Q: What does DFT (PBEsol) give for monoclinic MnPbSr₂Te₄ (No. 10) (cell parameters taken from Sr₂CaPbTe₄)?
A: The computed electronic band gap is 0.95 eV.

When unstrained CuGeO3 (orthorhombic chain germanate, Pmma) is measured, the band gap is 3.5 eV (optical absorption).
Q: What does r²SCAN+D3(BJ) give for orthorhombic CuGeO₃ (-0.5% [010] uniaxial strain) (remark: not the ground state)?
A: The computed electronic band gap is 1.01 eV.

Task: estimate the r²SCAN+D3(BJ) result for monoclinic FO₃TeTl (No. 11).
Answer: computed electronic band gap 1.79 eV

Q: What does hybrid DFT (HSE06) give for tetragonal ordered In₀.₅Al₁.₅Ru (No. 123)?
A: The computed electronic band gap is 0.00 eV.

Q: What does BEEF-vdW give for rhombohedral ordered In₀.₂₅Ga₀.₇₅As₀.₅Sb₀.₅ (No. 160) (+1.5% biaxial strain parallel to (112̄0))?
A: The computed electronic band gap is 0.00 eV.

Task: estimate the hybrid DFT (HSE06) result for monoclinic CdKNaO₂ (No. 12) (cell parameters taken from RbNaCdO₂).
Answer: computed electronic band gap 2.34 eV

Task: estimate the hybrid DFT (HSE06) result for tetragonal AlBN₂ (No. 115).
Answer: computed electronic band gap 3.93 eV

Task: estimate the SCAN0 result for cubic AgCl₆Rb₂Sc (No. 225).
Answer: computed electronic band gap 5.97 eV